DFT results

| Compound | Symmetry | measured | Method | Volume [A^3/atom] |
|---|---|---|---|---|
| CrSiS₃ | C2/m, monoclinic | - | r²SCAN+rVV10 | 18.9 |
| MnGeO₄ | Cmmm, orthorhombic | - | r²SCAN+U | 9.3 |
| La(CO₃)(NO₃) | P6̄m2, hexagonal | - | r²SCAN+rVV10 | 11.6 |
| rhombohedral aluminum carbide | - | volume 11.42 Å³/atom (diffraction) | DFT-r2SCAN | 11.4 |
| LaSc₃Te₆ | C2/m, monoclinic | - | DFT-HSE06 | 33.6 |
| MgHfZr | I4mm, tetragonal | - | DFT-r2SCAN | 23.0 |
| Mg(OH)Br | P3m1 | - | HSE06+D3 | 13.6 |
| Rb₂Li₂HgCdS₄ | P4̄m2, tetragonal | - | r²SCAN+rVV10 | 23.8 |